Simulation summary

W2TiSe6 (space group P-6m2) / rVV10 / V/N 22.4 Å³ per atom
Ba6Tc2N6O (space group R-3) / HSE / DOS within ~0.4 eV of EF 0.435 states/eV per atom
Ca2PdAu3In2 (space group P3m1, no. 156) / vdW-DF3-opt2 / DOS within ~0.2 eV of EF 0.477 states/eV per atom
CH3N3O2Se (space group P-1), +0.8% biaxial strain in the (010) plane / HISS (remark: doubtful) / mh* (harmonic average over directions) 3.722 m_0
C7H5P (space group Pc, no. 7), ε = +1% along [010], all other strain components zero / HSE06+D3 (remark: doubtful: the cell may not be fully relaxed) / calculated bandgap energy 3.79 eV
Ti5RuFe4 (space group P4/mmm, no. 123) / SCAN / calculated bandgap energy 0.00 eV
C8H4As2 (space group P2_1/c, no. 14), at p = 4.5 GPa / HSE06+D3(BJ) (remark: doubtful) / calculated direct band gap 1.156 eV
Ba2RuFeO6 (space group P4/mmm, no. 123), P4/mmm ordering, 67% unlike pairs / r²SCAN / ρ_calc 6.769 g/cc / nearest-neighbor distance averaged over all atoms 2.148 Å
RhNiSi3Ge (space group P2/m, no. 10) / GGA-PBEsol (remark: doubtful: the average over energy may be far from the value at the Fermi level itself, and can even change the other way) / DOS within ~0.4 eV of EF 0.268 states/eV per atom
SnBiS (space group C2/m, no. 12), at p = 6 GPa / rev-vdW-DF2 / V/N 26.1 Å³ per atom
CoPdNi5 (space group Imm2, no. 44) / r²SCAN / magnetization M 0.84 μB per atom
LaIrIn2 (space group Cmcm, no. 63) / HISS / calculated bandgap energy 0.00 eV
VReNbS6 (space group Cm) / DFT-LDA / DOS within ~0.2 eV of EF 0.440 states/eV per atom
SrCrO2 (space group P4/mmm, no. 123), in the SrCuO2 lattice / PBEsol+SOC / DOS within ~0.2 eV of EF 0.749 states/eV per atom / highest spin moment of any atom 2.668 μ_B / largest orbital moment magnitude on any atom 0.044 μ_B
RuCo3GeSi3 (space group R3) / AM05 (remark: doubtful: the smearing may have much effect on the result) / magnetization M 0.00 μB per atom
Sc3Co2Al4 (space group P-6, no. 174), ↑↓↑↓ spin stacking of (0001) planes / MS0 / DOS within ~0.2 eV of EF 0.491 states/eV per atom / spin polarization around the Fermi energy -13.56 % / highest spin moment of any atom 0.920 μ_B / energy relative to the ferromagnetically initialized state -12.54 meV per Co atom
Ag2Cu5 (space group I4/mmm, no. 139), input structure in space group I4/mmm / r²SCAN / unit-cell edge length a 2.785 Å / lattice parameter c 23.71 Å / ρ_calc 9.631 g/cc / nearest-neighbor distance averaged over all atoms 2.537 Å / shortest Ag–X distance (X any atom) 2.709 Å
Tl2SeCl4Br2 (space group I4/mmm, no. 139), biaxially strained by +3% in the (001) plane, cell otherwise fixed / DFT-LDA / effective mass of electrons 0.61 m_0
Ni3Sn (space group Fm-3m, no. 225), at p = 8 GPa / HSE / calculated bandgap energy 0.00 eV; vs experiment: Ni3Sn (P63/mmc) at ambient pressure: band gap 0 eV (a metal, no gap)
Y4Pd3Pt (space group P4/mmm, no. 123) / HSE / DOS within ~0.2 eV of EF 0.397 states/eV per atom
cubic perovskite potassium niobium oxide / r²SCAN / V/N 12.8 Å³ per atom; vs experiment: KNbO3 (P4mm): volume 12.98 Å³/atom (diffraction)
MgLaFe (space group C2/m, no. 12), at p = 2 GPa / BEEF-vdW / DOS within ~0.2 eV of EF 1.060 states/eV per atom
MgHg2S3 (space group Cc) / PET-OMat-S (machine-learned potential) / polycrystalline transverse sound velocity 1.771 km s⁻¹ / Debye temperature from elastic constants 201.1 K
Hg2GeTe4 (space group I-4), -2% biaxial strain in the (100) plane / HSE / calculated bandgap energy 0.76 eV; vs experiment: unstrained Hg2GeTe4 (I-4): band gap 0.4 eV (polycrystal, Goldsmid-Sharp estimate from the measured Seebeck maximum)